CaMgSiS4 (space group Pnma, #62) by r2SCAN -> net magnetic moment μ 0.00 μB/atom
Sc3Mg2Hf2Al13 (space group P4mm, #99) by r2SCAN -> ΔEf -0.41 eV per atom
CdI2-type germanium diiodide (space group P-3m1, #164) by optB86b-vdW -> mass per unit volume 5.09 g/cm3, energy relative to competing phases -132 meV per atom
NiCu2Be3 (space group P-3m1), (10-12) surface by learned potential, on a structure that it relaxed and DFT didn't -> machine-learning force field (MLFF) adsorption energy ΔE_ads of H at a geometry relaxed only with the MLFF -0.57 eV, CH3 adsorption energy from a machine learning potential (structure relaxed with that potential, not DFT) 0.39 eV, MLIP-predicted ΔE_H* − ΔE_CH3* on a structure relaxed with the MLIP only -0.96 eV
Er3Pt2 (space group C2/m, #12), (001) surface by r2SCAN -> electron work function 3.44 eV
HfIrPd2 (space group P4/mmm, #123), (111) surface by r2SCAN -> r2SCAN energy change on adsorption of CH4 without dissociation -0.09 eV, final-state energy for CH4 dissociation onto adjacent sites (r2SCAN) -0.71 eV
GaN: GaN with 2 N added, in charge state +1, structure 485e48 by PBEsol -> energy difference ΔE with respect to the starting configuration -0.72 eV
Na3InCl6 (space group P2_1/c, #14) by r²SCAN+rVV10 -> net magnetic moment μ 0.00 μB/atom
Ag3TeI (space group R3, #146) by HSE06 -> calculated lowest direct bandgap 1.64 eV
Ca2(PO4)Cl (space group Pbcm) by r2SCAN -> mass per unit volume 3.01 g/cm3, cohesive energy of the solid 5.63 eV per atom
BN: monolayer hexagonal BN with 3 C added and 1 N removed, structure 531e73 by PBEsol -> energy difference ΔE with respect to the starting configuration 2.28 eV
TiNiPt2 (space group I4/mmm, #139) by PBE -> net magnetic moment μ 0.00 μB/atom
Nd4Ti3O12 (space group R-3, #148) by r2SCAN -> volume 11.9 A^3/atom
hexagonal Li2O2 (space group P63/mmc), face: (0 0 1) by r²SCAN, with faces that a learned potential relaxed and DFT didn't -> formation energy of a 5 nm nanoparticle from MLIP-relaxed slabs (no DFT relaxation) -1.470 eV per atom
CaNiSiH (space group Pnma, #62) by r²SCAN+rVV10 -> mass per unit volume 3.67 g/cm3, energy relative to competing phases 160 meV per atom, cohesive energy of the solid 4.08 eV per atom, density of states at the Fermi energy 0.38 per eV per atom
dicalcium phosphate (space group P2_1, #4) by PBEsol -> ΔEf -2.45 eV per atom [observed: CaHPO4 (P-1): formation enthalpy -2.696 eV/atom (298 K)]
lithium metasilicate (space group C222_1, #20) by r2SCAN -> volume 9.7 A^3/atom [observed: Li2SiO3 (Cmc21): volume 9.83 Å³/atom (298 K, diffraction)]
Cu3CdZnIn (space group R3m) by r2SCAN -> ΔEf -0.07 eV per atom
Na2PdAs2 (space group Cmcm, #63) by r²SCAN+rVV10 -> volume 22.3 A^3/atom
Ca12MgO13 (space group R-3, #148) by r²SCAN+rVV10 -> calculated E_gap 4.28 eV
TaRhSb (space group Pnma, #62), (100) surface by RPBE -> H adsorption energy (RPBE) -0.19 eV, ΔE_ads(CH3) at the RPBE level 0.42 eV, RPBE-calculated ΔE_ads(H) − ΔE_ads(CH3) -0.60 eV
Li2MgCl4 (space group Imma, #74) by r²SCAN+rVV10 -> mass per unit volume 2.16 g/cm3, energy relative to competing phases -1 meV per atom, cohesive energy of the solid 3.64 eV per atom
NaVO2(OH)2 (space group Pnma, #62) by r2SCAN -> ion-clamped dielectric constant (r²SCAN) 2.51
bismuth zinc titanate (space group I4mm, #107) by r²SCAN+rVV10 -> ΔEf -2.01 eV per atom